Calculated properties

At the r2SCAN+D4 level, CdHgZn2Te2Se2 in Cm (remark: doubtful: it includes the strain energy of another functional's geometry) shows an alloy formation enthalpy from the Cm parent compounds CdHgZn2Te4 and CdHgZn2Se4 of 12.62 meV/atom.
According to PBEsol, K2NaAs in F-43m (remark: doubtful) has a lowest optical phonon frequency at Γ (imaginary shown as negative) of 81.97 cm-1, an average high-frequency dielectric constant of 8.255 and a n∞ (orientational average) of 2.873.
According to r²SCAN, AgZnSn in P63mc has an average DOS within approximately ±0.2 eV of the Fermi level of 0.482 states/eV per atom, a directionally averaged bare plasma frequency of 5.736 eV, a Drude plasma frequency for light polarized in the basal plane of 6.255 eV, an unscreened plasma frequency along c of 4.524 eV, a (ρλ)_avg over directions of 12.45 10⁻¹⁶ Ω m² and an in-plane ρλ product of 11.36 10⁻¹⁶ Ω m².
According to PBEsol, CaBi2ZrO6 in R-3 has a lowest optical phonon frequency at Γ (imaginary shown as negative) of 84.12 cm-1, an average high-frequency dielectric constant of 5.448, a n∞ (orientational average) of 2.334 and a birefringence n∥ − n⊥ relative to the optic axis of -0.010.
At the r2SCAN+rVV10+SOC level, LaCuSb in I41md shows an average DOS within approximately ±0.2 eV of the Fermi level of 0.642 states/eV per atom.
According to BEEF-vdW, Co2PtNiAl2 in P4mm has an E_f of -0.4 eV per atom.
At the PBEsol level, K6B2SbAsP2 in P1 (remark: doubtful) shows a me* of 0.71 m0.
At the r²SCAN level, CsRbZn2Sb2 in P-3m1 (cell parameters taken from CsRbZn2As2) shows a mean NN distance of 2.881 Å and an average distance from the Sb site to its 3 nearest neighbors of 2.449 Å.
At the AM05 level, Mo3AsP2 in R32 (remark: doubtful: it includes the strain energy of another functional's geometry) shows an alloy formation enthalpy from the P-6m2 parent compounds MoP and MoAs of 21.44 meV/atom.
At the SevenNet-l3i5 (machine-learned potential) level, Cu2HgSiSeS2Te in Cm (uniaxially strained by -1% along [100]) shows a lowest optical phonon frequency at Γ (imaginary shown as negative) of 22.78 cm-1.
Experimentally, CaAgSb (Pnma) has a volume of 24.75 Å³/atom (diffraction). At the PBEsol level, CaAgSb in F-43m shows an atomic volume of 25 Å³ per atom.
When unstrained FeSe2 (orthorhombic, Pnnm) is measured, the band gap is 1.0 eV. According to PBEsol, marcasite-type FeSe2 in Pnnm (ε_biax = +2% in the (010) plane) has a calculated Eg of 0.3 eV.
At the LDA+SOC level, Zr2NbPd in P4/mmm shows an average DOS within approximately ±0.2 eV of the Fermi level of 0.837 states/eV per atom and an average Fermi velocity of 3.826 10⁵ m/s.
At the PET-MAD-S 1.6+D3(BJ) (machine-learned potential) level, CdHgZn2Se4 in Cm (-2% uniaxial strain along [100]) shows a lowest optical phonon frequency at Γ (imaginary shown as negative) of 25.00 cm-1.
At the PBEsol level, Pb3CdTe2S2 in Pmmm (remark: doubtful: the cell and its end members may not have kept one structure) shows an alloy formation enthalpy from the Pmmm parent compounds Pb3CdS4 and Pb3CdTe4 of 115.1 meV/atom.
At the r2SCAN+D3(BJ) level, GaNH2 in P3m1 shows an atomic volume of 10 Å³ per atom.
At the PBEsol level, GaAl5N3As3 in P3m1 shows a calculated Eg of 0.0 eV.
According to r²SCAN, OsAgO4 in I-4 (remark: doubtful: it relaxed to a cell whose proportions differ from the given one's by over 8%) has an average DOS within approximately ±0.2 eV of the Fermi level of 0.459 states/eV per atom, a degree of spin polarisation around EF of 89.04 %, an elastic constant C11 of 21.90 GPa, an elastic constant C12 of 8.12 GPa, an elastic constant C13 of 7.70 GPa and an elastic constant C33 of 12.97 GPa.
At the r²SCAN level, Zn8PdPt in P4/m shows an atomic volume of 14 Å³ per atom.
At the HSE06 level, yuanjiangite (AuSn) shows a lowest optical phonon frequency at Γ (imaginary shown as negative) of 50.16 cm-1.
At the PBEsol level, GaAl3As4 in R3m shows a lowest optical phonon frequency at Γ (imaginary shown as negative) of 52.42 cm-1, a mean κ_lat (T = 300 K) of 37.48 W/mK, a lattice thermal conductivity perpendicular to the c axis at 300 K of 41.96 W/mK and an average κL at 300 K (isotopically pure) of 37.74 W/mK.
According to r²SCAN, CuInO2 in C2/m has a calculated Eg of 0.7 eV.
According to vdW-DF-cx, Ca2Pd4SiGeBi2 in Amm2 (remark: doubtful: it includes the strain energy of another functional's geometry) has an E_f of -0.6 eV per atom.
At the r2SCAN+SOC level, Sn7Ge4Si in P3m1 shows an E_f of 0.1 eV per atom.